{"compound": "B4C", "space_group": "Cm", "method": "BLYP", "remark": "of the electrons alone, at long wavelengths", "refractive index n": 2.60, "birefringence magnitude": 0.0504, "lab value": "B4C (R-3m): refractive index 3.19 (at 18500 nm)"}
{"compound": "Heusler Rh2MnGe", "method": "r2SCAN+D4", "formation energy per atom [eV/atom]": -0.59}
{"compound": "B2 ScCu", "space_group": "Pm-3m", "method": "BEEF-vdW", "formation energy per atom [eV/atom]": -0.29}
{"compound": "HfPtSn", "space_group": "F-43m", "method": "hybrid DFT (HSE06)", "volume [Å³/atom]": 21.1, "lab value": "volume 20.94 Å³/atom (diffraction)"}
{"compound": "Ba3V4O13", "space_group": "C2/c", "method": "r2SCAN+D4", "static εr": 9.6, "lab value": "static permittivity 9.6 (polycrystal, microwave dielectric measurement)"}
{"compound": "Ba3Er2P4S16", "space_group": "Pbcn", "method": "DFT (r2SCAN)", "volume [Å³/atom]": 25.1, "lab value": "volume 24.56 Å³/atom (293 K, diffraction)"}
{"compound": "P-phase NaNbO3", "space_group": "Pbcm", "method": "optB88-vdW", "volume [Å³/atom]": 12.0, "lab value": "volume 11.88 Å³/atom (diffraction)"}
{"compound": "Rb4Ge(P2Se6)2", "space_group": "Pca21", "method": "HSE06+D3", "computed Eg (direct) [eV]": 2.22}
{"compound": "matlockite-type BiOCl", "system": "on the r2SCAN+rVV10 structure", "method": "G0W0@HSE06", "computed Eg (direct) [eV]": 4.65, "lab value": "smallest direct gap 3.5 eV (298 K, optical absorption)"}
{"compound": "skutterudite CeRu4Sb12", "method": "optB86b-vdW", "bulk modulus B [GPa]": 100, "lab value": "bulk modulus 96.6 GPa (filled skutterudite, single crystal, 4.2 K, ultrasonic phase comparison)"}
{"compound": "γ'-MoC", "space_group": "P63/mmc", "method": "SCAN", "single-crystal elastic constant C33 [GPa]": 499, "single-crystal elastic constant C44 [GPa]": 154, "single-crystal elastic constant C66 [GPa]": 188}
{"compound": "rock-salt BaSe", "space_group": "Fm-3m", "method": "r2SCAN0", "computed Eg (direct) [eV]": 3.98, "lab value": "smallest direct gap 3.66 eV (NaCl structure, 2 K, at X)"}